{"formula": "Cu₃SeS₅", "sg": "Cm", "xc": "r2SCAN+rVV10", "volume [Å³ per atom]": 17.0}
{"formula": "B2 HfCo", "sg": "Pm-3m", "experiment": "volume = 15.84 Å³/atom (diffraction)", "xc": "r2SCAN meta-GGA", "volume [Å³ per atom]": 15.9}
{"formula": "pyrite-type MgTe2", "sg": "Pa-3", "experiment": "volume = 28.89 Å³/atom (diffraction)", "xc": "r2SCAN meta-GGA", "volume [Å³ per atom]": 29.6}
{"formula": "Ce₂NiGe₆", "sg": "C2/m", "xc": "r2SCAN meta-GGA", "volume [Å³ per atom]": 20.1}